Simulation summary

Calculations on ZnCd3Te3S in No. 25 with r²SCAN yield a cell volume per atom of 30.7 Å^3/atom. Calculations on Sr2ZnCd3Ge2Si2 in C2 with r²SCAN yield a ρ_calc of 5.803 g/cm3, an average nearest-neighbor distance ⟨d_NN⟩ of 2.718 Å, an a-axis length of 6.414 Å, a b lattice parameter of 10.84 Å, a c lattice constant of 6.416 Å and a lattice parameter β (conventional cell) of 90.21 degrees. With MACE-MPA-0 (machine-learned potential), we obtain for Ga2InRu6Hf3 in No. 71 a G_Hill of 102.0 GPa, a Young's modulus (Voigt–Reuss–Hill average) of 261.9 GPa, a highest Gamma-point phonon wavenumber of the calculated cell of 223.0 cm^-1, a ΔH_mix relative to HfRu2In (Fm-3m) and HfRu2Ga (Fm-3m) of 9.929 meV atom⁻¹, a polycrystalline Poisson's ratio ν (Hill average) of 0.284 and a polycrystalline P-wave velocity of 5.268 km/s. With MACE-MPA-0 (machine-learned potential), we obtain for NaPVO4 in No. 82 (fixed NaBVO4 cell) (remark: without LO-TO splitting) a maximum zone-center phonon frequency (no LO-TO splitting) of 1065 cm^-1. Calculations on Al2ZnO4 spinel in No. 227 with WC yield a cell volume per atom of 9.5 Å^3/atom. As measured, Al2ZnO4 (Fd-3m) has a volume of 9.44 Å³/atom (diffraction). With PET-OMAD-S (machine-learned potential), we obtain for NiCu2 in I4/mmm (-2.4% uniaxial strain along [110]) a frequency of the lowest Γ-point optical mode (negative values denote imaginary frequencies) of 146.6 cm^-1. Calculations on BiZnSrNa in No. 216 with mBJ yield a computed direct band gap of 0.497 eV. Calculations on CsCl-type AlRh with HSE12 yield a computed band gap of 0.00 eV.